DFT results

[r2SCAN] Fe3Al3O6(BO3)2 (space group P21/m, no. 11): volume per atom = 9.7 Å³ per atom
[r2SCAN+U+rVV10] Sr2CoO2Cl2 (space group I4/mmm, no. 139): volume per atom = 17.6 Å³ per atom
[r2SCAN] LiMnCrBr6 (space group R3, no. 146): volume per atom = 25.5 Å³ per atom
[PBEsol] Cs2SrF4 (space group Cmcm, no. 63): volume per atom = 23.3 Å³ per atom
[r2SCAN] orthorhombic cerium orthotantalate: volume per atom = 13.6 Å³ per atom [measured: CeTaO4 (P21/c): volume = 13.36 Å³/atom (diffraction)]
[r2SCAN+rVV10] BaLa2S4 (space group I-42d): volume per atom = 25.3 Å³ per atom
[PBE] dilithium oxide (space group Fm-3m, no. 225): volume per atom = 8.2 Å³ per atom [measured: volume = 8.23 Å³/atom (diffraction)]
[r2SCAN] KIrPtAs2 (space group I-4m2, no. 119), non-spin-polarized: volume per atom = 21.7 Å³ per atom
[HSE06] NaBiHf2O6 (space group R3, no. 146): volume per atom = 13.8 Å³ per atom
[r2SCAN] phoenicochroite (dilead chromate oxide): volume per atom = 16.2 Å³ per atom [measured: volume = 16.09 Å³/atom (diffraction)]
[r2SCAN] Li2FeOSe (space group I4/mmm, no. 139): volume per atom = 12.6 Å³ per atom
[r2SCAN+U] LiV3O4 (space group Pmmm, no. 47): volume per atom = 9.4 Å³ per atom
[HSE06] orthoferrite samarium ferrite (space group Pnma, no. 62): volume per atom = 11.6 Å³ per atom [measured: volume = 11.64 Å³/atom (296 K, diffraction)]
[PBE] potassium chromium disulfide (space group Fd-3m, no. 227): volume per atom = 20.3 Å³ per atom [measured: KCrS2 (R-3m): volume = 19.99 Å³/atom (diffraction)]
[PBE] Mn3In2O8 (space group C2, no. 5): volume per atom = 11.6 Å³ per atom
[PBE] magnesium wolframate (space group Imm2, no. 44): volume per atom = 30.6 Å³ per atom [measured: MgWO4 (P2/c): volume = 10.98 Å³/atom (diffraction)]
[HSE06] dilithium oxalate (space group Pnnm, no. 58): volume per atom = 10.8 Å³ per atom
[r2SCAN+U] Fe5O7F (space group Cm, no. 8): volume per atom = 11.2 Å³ per atom
[r2SCAN] KNi4Al2As2 (space group P4/mmm, no. 123): volume per atom = 16.3 Å³ per atom
[r2SCAN+rVV10] Hf2OsTe2 (space group R3m, no. 160): volume per atom = 25.8 Å³ per atom
[r2SCAN] Sc5NiTl2Pb (space group Cmcm, no. 63): volume per atom = 22.1 Å³ per atom
[r2SCAN] Hg2Nb3TeS6 (space group P-62m, no. 189): volume per atom = 20.8 Å³ per atom
[PBE] tin(II) oxide (space group R-3, no. 148): volume per atom = 23.0 Å³ per atom [measured: SnO (P4/nmm): volume = 18.13 Å³/atom (296 K, diffraction)]
[r2SCAN] Mg2Cu4ZnPb (space group P63/mmc, no. 194): volume per atom = 15.4 Å³ per atom